With rev-vdW-DF2, we obtain for YScInN3 (I4mm) (+1% biaxial strain in the (100) plane) a computed E_g of 0.62 eV.
With HSE06@PBE, we obtain for InGaN2 (R3m) (at 1 GPa) a computed E_g of 1.20 eV. Experimentally, In0.5Ga0.5N (alloy, wurtzite, P63mc) has a band gap of 1.75 eV (film, 295 K, optical absorption).
With HSE06@PBE, we obtain for Ge3Si3N8 (C2) (+2% biaxial strain in the (010) plane) a computed E_g of 3.97 eV.
With HSE06@PBE, we obtain for Ba2LaNbO6 (barium lanthanum niobium oxide) (C2/m, #12) (biaxially strained by +1.5% in the (010) plane) a computed E_g of 5.01 eV.
Calculations on Zr2NC (R-3m, #166) (same cell size and shape as Zr2NO) with PW91 yield a computed E_g of 0.00 eV.
With LDA (VWN), we obtain for cubic SrTiO3 (Pm-3m) a computed E_g of 1.79 eV. In the lab, SrTiO3 (Pm-3m) shows a band gap of 3.25 eV (perovskite, ellipsometry).
Calculations on α-Si3N4 (P31c, #159) (+1.6% strain along [0001], no Poisson relaxation) with PBE0@PBE yield a computed E_g of 6.97 eV. In the lab, unstrained Si3N4 (P31c) shows an optical gap of 5.6 eV (powder, diffuse reflectance edge).
Calculations on Sb3Ga2P4As (R3m, #160) with PBE yield a computed E_g of 0.00 eV.